Computed values

ScGaAl2N4 in Pm by GW (G₀W₀@PBE) → calculated minimum direct energy gap 4.416 eV
cubic AlN in F-43m, No. 216 by PBE0 → calculated minimum direct energy gap 6.244 eV; vs lab value: AlN (F-43m): smallest direct gap = 5.93 eV (film, spectroscopic ellipsometry)
CsBaI3 in Pm-3m, on the lattice of CsPbI3 by PBE+D3 → calculated minimum direct energy gap 3.780 eV
WMoS4, two-dimensional crystal, biaxial in-plane strain ε = +0.75% by PBE → calculated minimum direct energy gap 1.637 eV
3C-GeC by rSCAN → calculated minimum direct energy gap 3.835 eV
rhombohedral TiSiC2 in R3m, No. 160, biaxial ε∥ = -0.75%, (0001) plane by PBE → calculated minimum direct energy gap 1.381 eV
rhombohedral Al2PSb in R3m, No. 160 by GW (G₀W₀@PBE) → calculated minimum direct energy gap 1.200 eV
vacancy-ordered double perovskite Rb2SnCl6 in Fm-3m, +3% uniaxial strain along [110] by PBE+D3(BJ) → calculated minimum direct energy gap 2.455 eV; vs lab value: unstrained Rb2SnCl6 (Fm-3m): optical gap = 4.42 eV (powder, diffuse reflectance)
SnPtS4 in P2/m, -0.75% biaxial strain in the (001) plane by LDA → calculated minimum direct energy gap 0.935 eV
trigonal W2Mo2Se3Te5 in P3m1, No. 156, biaxial ε∥ = +0.8%, (0001) plane by HSE06@PBE (remark: doubtful: the step to a band edge, which was taken from another method's bands, may not hold here) → calculated minimum direct energy gap 0.716 eV
monoclinic GaAlSb2 in Cm, No. 8, +0.8% [001] uniaxial strain by LDA → calculated minimum direct energy gap 0.294 eV
trigonal W3MoS3Se5 in P3m1, No. 156, -1% [11-20] uniaxial strain by HSE06@PBE → calculated minimum direct energy gap 1.991 eV